Simulation summary

| formula | space group | case | theory | theoretical band gap [eV] | measured |
|---|---|---|---|---|---|
| Ba2O9Sr3 | I4/mmm | - | HSE06 hybrid DFT | 3.42 | - |
| HfRe4Y | P63mc | - | r2SCAN meta-GGA | 0.00 | - |
| K3Mg2O6Sb | C2/m | - | HSE06 hybrid DFT | 5.10 | - |
| As4BeGe2Zn | Pc | - | HSE06 hybrid DFT | 1.23 | - |
| Ag16B15BiO32 | P1 | - | r²SCANh | 2.54 | - |
| ordered ZrVGe0.75Si0.25 | Pmmn | - | r2SCAN meta-GGA | 0.00 | - |
| Pb5La2S8 | C2/m | - | r²SCAN+rVV10 | 1.33 | - |
| CaAl2Si2-type As2BaCd2 | - | start: r²SCAN | GW (G0W0@r²SCAN) | 1.00 | band gap = 0.4 eV (CaAl2Si2-type trigonal, ceramic, four-probe electrical resistivity versus temperature) |
| Ba2Nb2O7 | Pnma | - | HSE06 hybrid DFT | 4.05 | - |
| CsSrRu2Rh2As4 | P-4m2 | - | r2SCAN meta-GGA | 0.00 | - |
| C2Hf2TaTe | P-3m1 | - | r2SCAN meta-GGA | 0.00 | - |
| AsCsTe2Y2 | P-3m1 | - | QSGW | 1.61 | - |